W3SeS4Te (Cm) / GFN1-xTB (tight binding) (remark: doubtful: it relaxed to a cell whose proportions differ from the given one's by over 8%) / computed E_g: 0.93 eV
(0 0 1)-oriented CaPd4P2 surface (P4_2/mnm, No. 136), 7.4 Å film / DFT-HSE06 / computed E_g: 0.00 eV
Zr2NbAg (P4/mmm, No. 123) / HLE17 / computed E_g: 0.00 eV
B35 FeGe / LDA (VWN) / computed E_g: 0.00 eV; vs experiment: band gap 0 eV (hexagonal kagome (CoSn type), metallic, no gap)